Computed values

Task: estimate the HSEsol result for Tl2Ga2AlN5 (space group R3m).
Answer: calculated minimum direct energy gap 0.392 eV and directionally averaged hole effective mass (harmonic mean) 0.254 mₑ

Q: What does HSE06 give for B2PSb (space group R3m) (+2% uniaxial strain along [11-20])?
A: The calculated minimum direct energy gap is 1.515 eV.

Task: estimate the HSE06 result for InGaB2N4 (space group I-42m) (-1.6% uniaxial strain along [001]).
Answer: calculated minimum direct energy gap 3.431 eV

Q: What does M06-HF give for epsilon-InSe (-3% uniaxial strain along [0001], other dimensions held)?
A: The calculated minimum direct energy gap is 5.694 eV.
Experiment gives unstrained InSe (P-6m2) a band gap of 1.31 eV (4 K, near-band-edge photoluminescence peak).

Q: What does DD-r2SCANH give for NaRbO2 (space group Imm2)?
A: The calculated minimum direct energy gap is 5.663 eV.

Task: estimate the HSE06 result for In5NP3As (space group Imm2) (-1% uniaxial strain along [100]).
Answer: calculated minimum direct energy gap 0.484 eV

Task: estimate the r2SCAN result for ScBi2SbS6 (space group P1) (-2.4% uniaxial strain along [001]).
Answer: calculated minimum direct energy gap 2.027 eV

Task: estimate the LDA result for LiNbSeO6 (space group R3) (on the lattice of LiNbTeO6).
Answer: calculated minimum direct energy gap 1.596 eV

Task: estimate the PBEsol result for HgMg3Se3Te (space group P3m1).
Answer: calculated minimum direct energy gap 0.500 eV

Q: What does HSE12s+SOC give for BaSrBeAs2 (space group Cmc21)?
A: The calculated minimum direct energy gap is 0.876 eV.

Task: estimate the GAM result for AlB5N6 (space group R3).
Answer: calculated minimum direct energy gap 6.171 eV

Q: What does HSE06 give for Ag4Sn2Se3STe2 (space group P1)?
A: The calculated minimum direct energy gap is 0.920 eV.

Task: estimate the HISS result for InGaSb2 (space group R3m) (remark: doubtful).
Answer: calculated minimum direct energy gap 0.554 eV
Experimentally, Ga0.5In0.5Sb (alloy, F-43m) has a band gap of 0.43 eV.

Q: What does HSE06 give for SnO (space group Pmn21) (+2.25% shear strain between [100] and [010])?
A: The calculated minimum direct energy gap is 2.732 eV.
As measured, unstrained SnO (P4/nmm) has a smallest direct gap of 2.5 eV.

Task: estimate the evGW@r2SCAN result for Ag2InGaTe4 (space group I-4) (at 4 GPa).
Answer: calculated minimum direct energy gap 1.418 eV
In the lab, AgGa0.5In0.5Te2 (alloy, I-42d) shows a band gap of 1.14 eV (film, optical absorption).

Q: What does HSE06 give for argutite (GeO2) (+2% biaxial strain in the (110) plane, other dimensions held)?
A: The calculated minimum direct energy gap is 3.069 eV.
In the lab, unstrained GeO2 (rutile, P42/mnm) shows an optical gap of 5.35 eV (direct-allowed transition).